Simulation summary

Within r²SCAN+SOC, LuRu3C (Pm-3m) is found to have a D(E) averaged from about 0.2 eV below to about 0.2 eV above EF of 0.589 states/eV per atom.
Within PET-OMAD-S (machine-learned potential), C3Si7 (R3m, no. 160) (-1.5% biaxial strain in the (0001) plane) is found to have a ΔE vs. the undeformed cell of 2.155 meV/atom and an average of the two in-plane principal stresses (tension taken as positive) of -1.252 GPa.
CdMgS4Zn2 (Pm, no. 6) was studied in PBE0, where its computed electronic band gap equals 3.70 eV.
Within DFT (PBEsol), Co2FePd (P-6m2, no. 187) (remark: doubtful) is found to have a D(E) averaged from about 0.2 eV below to about 0.2 eV above EF of 1.149 states/eV per atom.
Experiment gives BiNbO4 (phase not stated) at ambient pressure a band gap of 2.6 eV. Within DFT (PBE), bismuth niobate (BiNbO4) (Cmmm, no. 65) (at 12 GPa) is found to have a computed electronic band gap of 1.12 eV.
Pb4Sn3Te7 (C2/m) was studied in MACE-MPA-0 (machine-learned potential), where its volume per atom equals 34.3 Å³ per atom.
A sheet of NbTe2 was studied in DFT (PBE), where its frequency of the lowest Γ-point optical mode (negative values denote imaginary frequencies) equals 102.1 cm-1.
In experiments on unstrained Rb2SnCl6 (Fm-3m), the volume is 28.94 Å³/atom (diffraction). vacancy-ordered double perovskite rubidium hexachlorostannate (+3% uniaxial strain along [110]) was studied in AM05, where its volume per atom equals 30.9 Å³ per atom.